Formula  Symmetry  System  Method  Result  experiment
tetragonal PbTiO3  P4mm  neutral Pb_i defect, 30-atom supercell  PBE0  calculated widest DOS gap near the Fermi level EF 1.792 eV; calculated gap between the highest occupied and lowest unoccupied levels 0.802 eV  -
ZrSnGeSi3N8  R3m  neutral Ge-on-Si antisite, 28-atom cell  HSE06@PBE  calculated widest DOS gap near the Fermi level EF 2.300 eV; calculated gap between the highest occupied and lowest unoccupied levels 2.300 eV  -
WMoS4  P-6m2  neutral S_i defect, 24-atom supercell  B3LYP  calculated widest DOS gap near the Fermi level EF 1.519 eV; calculated gap between the highest occupied and lowest unoccupied levels 1.519 eV  undoped WMoS4 (alloy, P63/mmc): band gap = 1.4 eV (photoluminescence at ambient conditions)
InBF4  Pnma  neutral Va_F defect (site 1 of 3), 24-atom supercell  revTPSS  calculated widest DOS gap near the Fermi level EF 2.038 eV; calculated gap between the highest occupied and lowest unoccupied levels 0.945 eV  -
GeSi5  P3m1  As substituting for Ge (site 2 of 2), 1 in 6  optB88-vdW  calculated widest DOS gap near the Fermi level EF 0.568 eV; calculated gap between the highest occupied and lowest unoccupied levels 0.000 eV  -
KLaSiS4  P21/m  Ba substituting for La, 1 in 4  r²SCAN+D4  calculated widest DOS gap near the Fermi level EF 2.874 eV; calculated gap between the highest occupied and lowest unoccupied levels 0.000 eV  -
GeSi3  P21/m  -  GGA-PBEsol  calculated widest DOS gap near the Fermi level EF 0.228 eV; calculated gap between the highest occupied and lowest unoccupied levels 0.228 eV  -
WSSe  P3m1  P_Se defect (site 2 of 4), 1 out of 12  GGA-PBE  calculated widest DOS gap near the Fermi level EF 0.241 eV; calculated gap between the highest occupied and lowest unoccupied levels 0.000 eV  WSSe (P3m1): optical gap = 1.9 eV (film, 1 layer, 0 K, photoluminescence)
Mg3MnO4  C2/m  neutral Va_O defect (next to 5 Mg and 1 Mn), 32-atom supercell  PBEsol0  calculated widest DOS gap near the Fermi level EF 3.167 eV; calculated gap between the highest occupied and lowest unoccupied levels 3.167 eV; net spin magnetisation per cell 0.000 Bohr magnetons; maximum site-projected spin moment 4.202 Bohr magnetons  -
SiGe3S8  C2  neutral Va_S defect (site 2 of 4), 24-atom supercell  HSE06@PBE  calculated widest DOS gap near the Fermi level EF 2.463 eV; calculated gap between the highest occupied and lowest unoccupied levels 2.463 eV  -
Y3ScIn4Al4N12  P3m1  -  HSE03  calculated widest DOS gap near the Fermi level EF 2.461 eV; calculated gap between the highest occupied and lowest unoccupied levels 2.461 eV  -
Mg6SnZnO8  C2/m  Al substituting for Mg (site 1 of 3), 16.7% Al  DFT-LDA  calculated widest DOS gap near the Fermi level EF 1.347 eV; calculated gap between the highest occupied and lowest unoccupied levels 0.000 eV  -